First-principles data

Q: What does PET-MAD-S 1.6 (machine-learned potential) give for zinc-blende GaSb (pressurized to 8 GPa)?
A: The cell volume per atom is 26 Å³ per atom.

Q: What does PET-OMAD-S (machine-learned potential) give for ordered GaSb0.25P0.75 (space group P-43m, cubic)?
A: The cell volume per atom is 22 Å³ per atom.

Q: What does GGA-PBEsol give for CaZn2Sb2 (space group P-3m1) (at 1 GPa)?
A: The cell volume per atom is 24 Å³ per atom.
As measured, CaZn2Sb2 (P-3m1) at ambient pressure has a volume of 25.50 Å³/atom (diffraction).

Q: What does PET-MAD-S 1.6 (machine-learned potential) give for HfZrNb2N4 (space group P-6m2)?
A: The cell volume per atom is 11 Å³ per atom.

Q: What does SCAN give for Co2ZrSi2 (space group I4/mmm)?
A: The cell volume per atom is 13 Å³ per atom.

Q: What does PET-OMAD-S (machine-learned potential) give for B2 KCl?
A: The cell volume per atom is 26 Å³ per atom.
When KCl (Fm-3m) is measured, the volume is 30.94 Å³/atom (diffraction).

Q: What does MS2 give for BaCuAs (space group P-6m2, hexagonal)?
A: The cell volume per atom is 25 Å³ per atom.

Q: What does GGA-PBE give for Au2S (space group Pn-3m, cubic)?
A: The cell volume per atom is 25 Å³ per atom.
Experiment gives Au2S (Pn-3m) a volume of 21.09 Å³/atom (diffraction).